1. rock-salt BaSe, at 2 GPa: GW (G0W0@PBEsol) calculated band gap 2.96 eV [measured: BaSe (Fm-3m) at ambient pressure: band gap = 3.6 eV]
2. vacancy-ordered double perovskite Cs2PtBr6: DFT-LDA calculated band gap 1.18 eV [measured: optical gap = 1.88 eV (powder)]
3. tetragonal Zn2SeTe in P-4m2, biaxially strained by -2.4% in the (001) plane: PBE0@PBE calculated band gap 2.58 eV [measured: unstrained ZnSe0.5Te0.5 (alloy, F-43m): band gap = 2.12 eV]
4. trigonal Pt3Ni2 in P-3m1, in the Al3Ni2 lattice: r²SCAN calculated band gap 0.00 eV